First-principles data

Formula	Space group	System	Method	Remark	Result	measured
Zn₂In₂O₅	R3m	-	PBEsol+D3	-	calculated width of the largest electronic gap close to E_F 0.787 eV; calculated HOMO-LUMO gap 0.787 eV	Zn2In2O5 (phase not stated): band gap 2.9 eV (3.6e+20 carriers per cm³)
SrGa₂S₄	Cccm	Sb_{S} (site 1 of 2), 1/32 substitution	HSEsol	-	calculated width of the largest electronic gap close to E_F 1.633 eV; calculated HOMO-LUMO gap 1.274 eV; total magnetic moment per cell 1 μ_B; max. atomic spin moment m_s 0.493 μ_B	undoped SrGa2S4 (orthorhombic, Fddd): band gap 4.4 eV
hexagonal InN	-	-	HSE06 hybrid DFT	-	calculated width of the largest electronic gap close to E_F 0.693 eV; calculated HOMO-LUMO gap 0.693 eV	band gap 0.7 eV (wurtzite, 298 K, approximate)
chalcopyrite AgGaS₂	I4̄2d	Y_{Ag}, 1/16 substitution	HSE06 hybrid DFT	doubtful: a hybrid seldom loses a moment, so this one has probably kept a false state from its start	calculated width of the largest electronic gap close to E_F 1.986 eV; total magnetic moment per cell 0.000 μ_B; max. atomic spin moment m_s 0.000 μ_B	undoped AgGaS2 (chalcopyrite, I-42d): band gap 2.64 eV
Ba₃MoO₆	R3̄	S_{O} (site 1 of 2), 1/24 substitution	HSE06 hybrid DFT	-	calculated width of the largest electronic gap close to E_F 3.270 eV; calculated HOMO-LUMO gap 3.270 eV	-
CaZnO₂	P3₁21	Ag_{Zn}, 1/9 substitution	evGW0@r2SCAN	doubtful	calculated width of the largest electronic gap close to E_F 1.839 eV	-
Mo₂RuSe₄	P1̄	W_{Mo} (site 1 of 2), 1/8 substitution	r2SCANh+SOC	-	calculated width of the largest electronic gap close to E_F 0.948 eV; calculated HOMO-LUMO gap 0.948 eV	undoped Mo2RuSe4 (Chevrel phase, R-3): band gap 1.3 eV
LuSbI6	C2	-	HSE06+SOC	-	calculated width of the largest electronic gap close to E_F 2.676 eV; calculated HOMO-LUMO gap 2.676 eV	-
Ca₂PtO₄	Cmmm	-	HISS	-	calculated width of the largest electronic gap close to E_F 4.048 eV; calculated HOMO-LUMO gap 4.048 eV	-
Pb₆S₂Se₃Te	P3̄m1	Sᵢ⁰, 36-atom host supercell	HISS	-	calculated width of the largest electronic gap close to E_F 0.865 eV; calculated HOMO-LUMO gap 0.865 eV	-
InNbO4	P2/c	Lu substituting for Nb, 1 in 4	HSE06 hybrid DFT	-	calculated width of the largest electronic gap close to E_F 2.909 eV; calculated HOMO-LUMO gap 1.529 eV; total magnetic moment per cell 2 μ_B; max. atomic spin moment m_s 0.788 μ_B	-
Tl₂PbHfS₄	C2/c	Hfᵢ⁰, 32-atom host supercell	SCAN0	-	calculated width of the largest electronic gap close to E_F 0.857 eV; calculated HOMO-LUMO gap 0.000 eV	-
RbYTl₂Cl₆	R3	V_{Cl}⁰ (site 2 of 2), 30-atom host supercell	HSE06 hybrid DFT	-	calculated width of the largest electronic gap close to E_F 3.865 eV; calculated HOMO-LUMO gap 0.615 eV; total magnetic moment per cell 1 μ_B; max. atomic spin moment m_s 0.210 μ_B	-
HfGe₅N₈	R3̄m	V_{N}⁰ (next to 3 Ge and 1 Hf), 28-atom host supercell	HSE06 hybrid DFT	-	calculated width of the largest electronic gap close to E_F 1.313 eV; calculated HOMO-LUMO gap 0.000 eV	-
ilmenite-type CaSnO₃	-	Sc_{Sn}, Sc doping level: 12.5%	HSE06 hybrid DFT	-	calculated width of the largest electronic gap close to E_F 4.134 eV; calculated HOMO-LUMO gap 0.536 eV; total magnetic moment per cell 1 μ_B; max. atomic spin moment m_s 0.279 μ_B	undoped CaSnO3 (R-3): band gap 4.4 eV (powder, optical absorption)
Mg₂GeSiN₄	Pmn2₁	-	HSE06 hybrid DFT	-	calculated width of the largest electronic gap close to E_F 4.000 eV; calculated HOMO-LUMO gap 4.000 eV	-
Ba₂ScBiO₆	R3̄	Liᵢ⁰, 30-atom host supercell	DFT (PBEsol)	doubtful: the moment doesn't fit the electron count, so bands are partly filled on this k-mesh	calculated width of the largest electronic gap close to E_F 1.583 eV; calculated HOMO-LUMO gap 0.000 eV	-
wurtzite ZnSe	-	Fe_{Zn}, Fe doping level: 12.5%	HSE06 hybrid DFT	-	calculated width of the largest electronic gap close to E_F 2.285 eV; calculated HOMO-LUMO gap 2.285 eV; total magnetic moment per cell 4 μ_B; max. atomic spin moment m_s 3.596 μ_B	ZnSe (P63mc): band gap 2.87 eV (at 15 K, by transmission spectroscopy, on a single crystal)
Ruddlesden-Popper Ba₂ZrO₄	I4/mmm	Bi_{Ba}, 1/10 substitution	r2SCANh	-	calculated width of the largest electronic gap close to E_F 2.008 eV; calculated HOMO-LUMO gap 1.656 eV; total magnetic moment per cell 1 μ_B; max. atomic spin moment m_s 0.165 μ_B	-
Pb7SeTe6	I4/mmm	-	WC	-	calculated width of the largest electronic gap close to E_F 0.580 eV; calculated HOMO-LUMO gap 0.580 eV	-
Cd₁₅BiSe₁₆	I4̄3m	-	HSE06 hybrid DFT	-	calculated width of the largest electronic gap close to E_F 1.488 eV; calculated HOMO-LUMO gap 0.000 eV	-
GaPSe₃Te	P1	Si_{Ga}, 1/6 substitution	TM	-	calculated width of the largest electronic gap close to E_F 0.936 eV; calculated HOMO-LUMO gap 0.000 eV	-
MgZnAl₄O₈	R3m	-	LC-ωPBE	-	calculated width of the largest electronic gap close to E_F 11.05 eV; calculated HOMO-LUMO gap 11.05 eV	-
MgCd₇Se₆Te₂	C2	-	GW (G₀W₀@r2SCAN)	-	calculated width of the largest electronic gap close to E_F 1.564 eV; calculated HOMO-LUMO gap 1.564 eV	-